Calculated properties

At the DFT (PBE) level, HgSiNP (P3m1) (uniaxial [11-20] strain of +1.5%) shows a cell volume per atom of 17.9 Å³ per atom. According to PBE+U, Co₅CuO₈ (R-3m) has a max. atomic spin moment m_s of 2.600 μ_B. At the DFT (PBEsol) level, CdSnSeTe (Pmm2) (remark: without LO-TO splitting) shows a highest Γ-point phonon frequency of 140 1/cm. According to DFT (LDA), CoMnZr₂Se₂ (R3m) ((0001)-plane biaxial strain: -2%) (remark: doubtful) has a mean density of states in a window of roughly ±0.2 eV centred on E_F of 0.061 states/eV per atom. At the optB88-vdW level, dyscrasite (Ag₃Sb) (Pmm2) shows a cell volume per atom of 20.8 Å³ per atom. When Ag3Sb (Pmm2) is measured, the volume is 18.93 Å³/atom (diffraction). According to PET-OMat-S+D3(BJ) (machine-learned potential), Al3NPAs (P3m1) (-2.4% uniaxial strain along [0001]) has a cell volume per atom of 17.2 Å³ per atom. At the DFT (LDA) level, RePbS₂Se₂ (P3m1) (at 1.5 GPa) shows a mean density of states in a window of roughly ±0.2 eV centred on E_F of 0.847 states/eV per atom. At the GW (G₀W₀@PBE) level, 2H-SiC (P63mc) (+1% biaxial strain in the (0001) plane) shows a calculated minimum direct band gap of 4.843 eV. In the lab, unstrained SiC (3C, F-43m) shows a smallest direct gap of 6.0 eV (298 K). According to DFT (PBEsol), ordered Sn₀.₅Si₀.₅O₂ (C2/m) ((100)-plane biaxial strain: +1%) has a strain energy E_s of 0.735 meV/atom and a mean in-plane stress (negative in compression) of 0.593 GPa. According to GFN1-xTB (tight binding), ordered In₀.₂₅Ga₀.₇₅As (Amm2) ((001)-plane biaxial strain: +1.5%) has a strain energy E_s of 2.500 meV/atom and a mean in-plane stress (negative in compression) of 1.081 GPa. At the DFT (PBEsol) level, AlB₃As₄ (P-43m) ((001)-plane biaxial strain: -3%) shows a cell volume per atom of 15.2 Å³ per atom. According to DFT (r2SCAN), BaB₂VO₆ (R-3) has a max. atomic spin moment m_s of 1.020 μ_B. According to DFT (r2SCAN), SrV4O7 (C2/c) has a max. atomic spin moment m_s of 1.930 μ_B. According to vdW-DF-cx, Au₃RbSe₂ (P-3m1) (remark: doubtful: it relaxed to a cell whose proportions differ from the given one's by over 8%) has a calculated E_gap of 1.25 eV. According to rev-vdW-DF2, eulytite (Bi₄Si₃O₁₂) has a calculated minimum direct band gap of 4.123 eV. Experiment gives it an optical gap of 4.35 eV (single crystal, transmission cut-off wavelength). At the DFT (PBE) level, Ti4TeS3 (P-6m2) (+4.5% shear strain between [1-100] and [11-20]) shows a mean density of states in a window of roughly ±0.2 eV centred on E_F of 0.607 states/eV per atom, a strain energy E_s of 6.009 meV/atom and a τ of 2.663 GPa. According to DFT (r2SCAN), In₂Ag₃Au (P-6m2) (at 8 GPa) has a mean density of states in a window of roughly ±0.2 eV centred on E_F of 0.200 states/eV per atom. At the r²SCAN+D3(BJ) level, Ga₂B₂N₃P (P3m1) shows a mean density of states in a window of roughly ±0.2 eV centred on E_F of 0.238 states/eV per atom. According to DFT (PBEsol), V₂LuLaO₈ (I-4m2) has a cell volume per atom of 13.7 Å³ per atom. At the DFT (PBE) level, VScCa₂O₆ (P2₁/c) shows a formation energy of -2.91 eV per atom. According to DFT (PBE), CaCu5-type Ni₅La (P6/mmm) has a net spin moment of 0.20 μB per atom. At the PET-OMat-S+D3(BJ) (machine-learned potential) level, GaP (R-3m) shows a bulk modulus B of 74 GPa. In the lab, GaP (F-43m) shows a bulk modulus of 88.7 GPa. At the DFT (PBE) level, Al₃PAsSb (Cm) ((001)-plane biaxial strain: +3%) shows a strain energy E_s of 15.86 meV/atom and a mean in-plane stress (negative in compression) of 3.329 GPa. According to PET-OMAD-S (machine-learned potential), C15 Ni₂Ca (Fd-3m) ((001)-plane biaxial strain: -1.2%) has a cell volume per atom of 14.5 Å³ per atom. According to PBE+U, ordered BaZr₀.₅Ti₀.₅O₃ (P4/mmm) (at 8 GPa) has a calculated minimum direct band gap of 2.574 eV. At the DFT (PBEsol) level, AlGa₂N₃ (I-4m2) shows a unit cell dimension a of 3.155 Å, a unit-cell parameter c of 13.34 Å, a mass density of 5.215 g/cc and an average nearest-neighbour interatomic distance of 1.921 Å. According to optB86b-vdW, ordered Hf₀.₂₅Ti₀.₇₅O₂ (C2/m) (uniaxial [001] strain of +0.75%) has a calculated minimum direct band gap of 1.917 eV. According to DFT (PBEsol), SiSn (I-4m2) (at 6 GPa) has a mean density of states in a window of roughly ±0.2 eV centred on E_F of 0.378 states/eV per atom and a Fermi velocity averaged over the Fermi surface of 12.82 10⁵ m/s. According to DFT (PBEsol), ordered Na₀.₅Li₀.₅TaO₃ (R3) has a formation energy of -2.74 eV per atom. According to DFT (PBEsol), ordered Sc₀.₅In₀.₅N (P4/mmm) (remark: without LO-TO splitting) has a highest Γ-point phonon frequency of 507 1/cm. According to DFT (PBEsol), SnCuIn₂ (C2/m) (at 0.5 GPa) has a unit cell dimension a of 5.703 Å, a cell length b of 3.320 Å, a unit-cell parameter c of 9.483 Å, a mass density of 7.917 g/cc, an average nearest-neighbour interatomic distance of 2.794 Å and a minimum first-shell coordination distance d_min of Cu of 2.672 Å. According to vdW-DF, Sn₃Ag₂ (P-3m1) has a mean density of states in a window of roughly ±0.2 eV centred on E_F of 0.443 states/eV per atom.